Calculations on orthorhombic MnFeSe$_2$ (space group Pccm) with r2SCAN yield a largest atomic moment of 4.08 μB, a magnetisation of 0.00 T and a lead of parallel spins over the best other order of -305 meV per magnetic atom.
With r2SCAN, we obtain for hexagonal HfMoSi (space group P-62m) a largest atomic moment of 0.39 μB, a magnetisation of 0.14 T, a size of the spin polarisation at Fermi level of 29 % and a lead of parallel spins over the best other order of 7 meV per magnetic atom.
With r2SCAN, we obtain for orthorhombic Sr$_2$Fe$_3$O$_6$Cl (space group Fmm2) a largest atomic moment of 3.50 μB, a magnetisation of 0.00 T and a lead of parallel spins over the best other order of -451 meV per magnetic atom.
Calculations on Cm2Mn2Ga (space group Immm) with r2SCAN yield a largest atomic moment of 7.06 μB, a magnetisation of 0.00 T, a size of the spin polarisation at Fermi level of 0.0 % and a lead of parallel spins over the best other order of -220 meV per magnetic atom.
With HSE06, we obtain for monoclinic Na(O$_2$)$_2$ (space group C2/m) a largest atomic moment of 0.44 μB, a magnetisation of 0.00 T and a lead of parallel spins over the best other order of -60 meV per magnetic atom.
Calculations on cubic CaCdCr$_4$Te$_8$ (space group F-43m) with r2SCAN yield a largest atomic moment of 3.23 μB, a magnetisation of 0.34 T and a lead of parallel spins over the best other order of 25 meV per magnetic atom.
With r2SCAN, we obtain for cubic MnPd$_3$Be (space group Pm-3m) a largest atomic moment of 4.54 μB, a magnetisation of 0.00 T, a size of the spin polarisation at Fermi level of 0.0 % and a lead of parallel spins over the best other order of -14 meV per magnetic atom.
With r2SCAN, we obtain for monoclinic EuSO$_4$ (europium(II) sulfate) (space group P2$_1$/m) a largest atomic moment of 6.79 μB, a magnetisation of 1.05 T and a lead of parallel spins over the best other order of 1 meV per magnetic atom.
Calculations on orthorhombic KCrCl$_3$ (space group Ibam) with r2SCAN+U yield a largest atomic moment of 3.48 μB, a magnetisation of 0.38 T and a lead of parallel spins over the best other order of 13 meV per magnetic atom.
Calculations on trigonal Eu$_3$GeS$_4$Br$_2$ (space group P31m) with r2SCAN+rVV10 yield a largest atomic moment of 6.80 μB, a magnetisation of 0.85 T and a lead of parallel spins over the best other order of 4 meV per magnetic atom.
Calculations on Mn2O3(OH) (space group P21) with r2SCAN+U yield a largest atomic moment of 3.22 μB, a magnetisation of 1.33 T, a size of the spin polarisation at Fermi level of 100 % and a lead of parallel spins over the best other order of 46.6 meV per magnetic atom.
With r2SCAN+U, we obtain for monoclinic FeSbO$_4$ (iron antimonate) (space group Cm) a largest atomic moment of 4.01 μB, a magnetisation of 0.29 T and a lead of parallel spins over the best other order of -75 meV per magnetic atom.
With r2SCAN, we obtain for Cu(OH)F (space group P212121) a largest atomic moment of 0.70 μB, a magnetisation of 0.00 T and a lead of parallel spins over the best other order of -19 meV per magnetic atom.
With r2SCAN, we obtain for tetragonal Li$_8$U$_3$N$_8$ (space group I-4m2) a largest atomic moment of 0.90 μB and a magnetisation of 0.04 T.
With PBE, we obtain for cubic ScCrCo$_6$C (space group F-43m) a largest atomic moment of 2.28 μB, a magnetisation of 0.11 T and a size of the spin polarisation at Fermi level of 92 %.
With r2SCAN, we obtain for tetragonal Tl$_2$Nb$_2$F$_{11}$ (space group I4/mmm) (remark: the magnetic order is undecided) a largest atomic moment of 0.22 μB, a magnetisation of 0.04 T, a size of the spin polarisation at Fermi level of 100 % and a lead of parallel spins over the best other order of 1 meV per magnetic atom.
With PBE, we obtain for orthorhombic Hf$_2$VO$_6$ (space group Fdd2) a largest atomic moment of 0.79 μB, a magnetisation of 0.10 T, a size of the spin polarisation at Fermi level of 100 % and a lead of parallel spins over the best other order of 5 meV per magnetic atom.
Calculations on cubic VF$_3$ (vanadium(III) fluoride) (space group Fd-3m) with r2SCAN+U yield a largest atomic moment of 1.54 μB, a magnetisation of 0.33 T and a lead of parallel spins over the best other order of 8 meV per magnetic atom.
With r2SCAN, we obtain for tetragonal K$_4$CuO$_4$ (space group I-4) a largest atomic moment of 1.03 μB, a magnetisation of 0.00 T and a lead of parallel spins over the best other order of -14 meV per magnetic atom.
With r2SCAN, we obtain for orthorhombic PbBiCu$_4$FeS$_6$ (space group Pmc2$_1$) a largest atomic moment of 3.25 μB, a magnetisation of 0.00 T and a lead of parallel spins over the best other order of -214 meV per magnetic atom.
With r2SCAN+U, we obtain for triclinic Sr$_2$FeWO$_6$ (strontium iron tungstate) (space group P1) a largest atomic moment of 3.81 μB, a magnetisation of 0.00 T and a lead of parallel spins over the best other order of -110 meV per magnetic atom. In the lab, Sr2FeWO6 (P21/c) shows an ordered moment of 3.86 μB (for Fe, 10 K, neutron powder diffraction).
Calculations on hexagonal GdRu$_3$Si$_2$ (space group P6/mmm) with r2SCAN yield a largest atomic moment of 7.15 μB, a magnetisation of 0.72 T, a size of the spin polarisation at Fermi level of 27 % and a lead of parallel spins over the best other order of 62 meV per magnetic atom.
With r2SCAN+U+rVV10, we obtain for Rh2O3(II)-type iron(III) oxide (space group Pbcn) a largest atomic moment of 3.90 μB, a magnetisation of 0.00 T and a lead of parallel spins over the best other order of -220 meV per magnetic atom. In experiments on Fe2O3 (R-3c), the ordered moment is 4.6 μB (for Fe). In experiments on Fe2O3 (γ, Fd-3m), the saturation magnetisation is 0.5 T (powder, acicular recording particles, rounded value).
Calculations on monoclinic NaMn$_3$O$_6$ (space group C2/m) with PBE yield a largest atomic moment of 3.17 μB and a magnetisation of 0.91 T.